r2SCAN+rVV10 gives Cl8SnSr3 (space group I4/mmm, no. 139) a density of 3.32 g/cm³, an energy above competing phases of 23 meV/atom and a cohesive energy of 4.13 eV/atom.
r2SCAN+D3, averaged at 300 K gives SbBr3 (antimony tribromide) (space group P31c, no. 159) a mean hole mass of 1.243 mₑ.
r2SCAN+rVV10 predicts that InKTe4Y2 (space group R-3m, no. 166) has a volume of 34.1 Å³ per atom.
DFT (r2SCAN) predicts that LaTiTaO6 (space group P312) has a density of 6.33 g/cm³, an energy above competing phases of 20 meV/atom and a cohesive energy of 7.17 eV/atom.
DFT (r2SCAN) predicts that Cu2LaO6Sr (space group Fm-3m, no. 225) (wavelength: 633, thickness: 10) has a contrast of the reflectance between polarisations at 633 nm of 0 points.
hybrid DFT (HSE06) gives Li6MgN4Ti (space group P-43m, no. 215) a calculated least direct gap of 4.49 eV.
When GaF3 (R-3c) is measured, the cohesive energy is 4.35 eV per atom (heats of formation). When GaF3 (rhombohedral, R-3c) is measured, the density is 4.47 g/cm³. DFT (r2SCAN) gives GaF3 (gallium fluoride) (space group Pm-3m, no. 221) a density of 3.96 g/cm³, an energy above competing phases of 29 meV/atom and a cohesive energy of 4.24 eV/atom.
DFT (PBEsol) gives AuBa (space group Pm-3m, no. 221) a logarithmic mean energy of the phonons that couple of 6.4 meV, a London penetration depth without defects of 44 nm, a coherence length without defects of 978 nm and a product of λ and the phonons' mean square energy of 29 meV².
r2SCAN+rVV10 gives RuTe2Zr6 (space group P-62m, no. 189) a net magnetic moment of 0.00 μB per atom.
DFT (r2SCAN) gives YZn2 (space group Imma, no. 74) a net magnetic moment of 0.00 μB per atom.
DFT (r2SCAN) gives CsPaB2O6 (space group Pmn21) an electronic permittivity of 3.00, a lowest optical vibration at Γ of -36 cm⁻¹ and a highest vibration at Γ, with the longitudinal shift of 1479 cm⁻¹.
optB86b-vdW gives Pt2Sc2SnTe (space group P-4m2, no. 115) a net magnetic moment of 0.00 μB per atom.
DFT (r2SCAN) predicts that Os4Si14Y5 (space group P21/c, no. 14) has a density of 6.57 g/cm³, an energy above competing phases of -12 meV/atom, a cohesive energy of 5.82 eV/atom and a states at Fermi level of 0.32 per eV per atom.
hybrid DFT (HSE06) gives BaNa2OS4U (space group P4/m, no. 83) a calculated least direct gap of 1.61 eV.
DFT (r2SCAN) predicts that CdO6Ti2Zn (space group R3, no. 146) has a highest vibration at Γ, without the longitudinal shift of 789 cm⁻¹, a strongest Raman line between 120 and 400 cm⁻¹ of 281 cm⁻¹, a scattering efficiency of the strongest Raman line between 120 and 400 cm⁻¹ of 1165.0 10⁻⁹ per cm and steradian, a scattering efficiency of all the Raman lines between 120 and 400 cm⁻¹, longitudinal ones aside of 3102.8 10⁻⁹ per cm and steradian and a share of the strongest Raman line between 120 and 400 cm⁻¹ in the spectrum's area of 24 %.
r2SCAN+rVV10, for the best-conducting or the mean polarisation predicts that CaPd2P2 (space group I4/mmm) has an energy of the lowest plasmon for the best-conducting or the mean polarisation of 15.50 eV.
r2SCAN+rVV10 gives As2K2Sn (space group Ibam, no. 72) a volume of 33.1 Å³ per atom.
DFT (r2SCAN) gives Al3Fe4Os2Ta3 (space group I4/mmm, no. 139) a calculated band gap of 0.20 eV.
DFT (r2SCAN) predicts that SrCoSn3 (space group I4mm) has a density of 6.89 g/cm³, an energy above competing phases of 63 meV/atom, a cohesive energy of 3.56 eV/atom and a states at Fermi level of 0.43 per eV per atom.
DFT (PBE) gives Nb3Be2 (space group P4/mbm) a volume of 14.3 Å³ per atom.
PBE, for the best-conducting or the mean polarisation predicts that AgI2Y2 (space group P-3m1, no. 164) (wavelength: 1550, thickness: 10) has an energy of the lowest plasmon for the best-conducting or the mean polarisation of 1.39 eV.
Experiment gives CsPbF3 (Pm-3m) a density of 6 g/cm³. r2SCAN+rVV10 predicts that CsPbF3 (cesium lead fluoride) (space group R3c, no. 161) has a density of 6.15 g/cm³, an energy above competing phases of 8 meV/atom and a cohesive energy of 4.05 eV/atom.
r2SCAN, of the electrons alone, at long wavelengths gives GeO7Zr3 (space group R3m, no. 160) a refractive index of 2.369 and a birefringence of 0.008.
DFT (PBEsol) predicts that YPd2Be3 (space group R-3m) has a net magnetic moment of 0.00 μB per atom.
r2SCAN+rVV10 predicts that F10H4K3Rh (space group P-1, no. 2) has a formation energy of -2.23 eV per atom.
When PdH (Fm-3m) is measured, the volume is 8.12 Å³/atom (diffraction). DFT (r2SCAN) gives PdH (palladium hydride) (space group P3m1, no. 156) a volume of 9.1 Å³ per atom.
DFT (r2SCAN) gives GeN4Na2W (space group Pmn21, no. 31) a net magnetic moment of 0.00 μB per atom.
DFT (LDA) predicts that NiSiTa4 (space group I422, no. 97) has a formation energy of -0.47 eV per atom.
DFT (r2SCAN) gives HfO3Yb (space group Pnma, no. 62) (temperature: 300) a lattice thermal conductivity in its best direction at 300 K by the Boltzmann equation in r2SCAN of 5.59 W/(m K), a mean lattice thermal conductivity with one isotope of each element at 300 K by the Boltzmann equation in r2SCAN of 5.34 W/(m K), a share of the heat-carrying phonons' scattering that is by four-phonon collisions at 300 K by the Boltzmann equation in r2SCAN of 11 % and a free path beyond which half of the heat is carried at 300 K by the Boltzmann equation in r2SCAN of 52.0 nm.
DFT (r2SCAN) predicts that GeO4PbZn (space group Cc, no. 9) has a formation energy of -1.65 eV per atom.
DFT (r2SCAN) predicts that Cs3TlCl4 (space group R3m) has a density-of-states mass of the electrons of 1.353 mₑ, an electron mass in the lightest direction of 1.217 mₑ, an electron mass in the heaviest direction of 1.263 mₑ, an electrons' distance to the next band at their edge of 0.10 eV, a density-of-states mass of the holes of 0.864 mₑ and a hole mass in the lightest direction of 0.921 mₑ.
DFT (r2SCAN) predicts that Ag5InLi2 (space group P4/mmm, no. 123) has a density of 8.09 g/cm³, an energy above competing phases of 20 meV/atom, a cohesive energy of 2.64 eV/atom and a states at Fermi level of 0.29 per eV per atom.